Simulation summary

Calculations on tetragonal CaCdF₄ (space group P4/mmm) (biaxially strained by +0.8% in the (100) plane) with PET-OMAD-S+D3(BJ) (machine-learned potential) yield a volume of 13.0 Å³/atom. As measured, unstrained O2Ti (Pbca) has a volume of 10.72 Å³/atom (diffraction). Calculations on brookite O₂Ti (ε_[001] = -1%, uniaxial) with PBE yield a volume of 11.0 Å³/atom. With SevenNet-l3i5 (machine-learned potential), we obtain for cubic BaDyO₆SrTa (space group F-43m) a volume of 15.2 Å³/atom. With RPBE, we obtain for tetragonal Mo₂N₅Ti₂V (space group I4mm) a volume of 9.9 Å³/atom.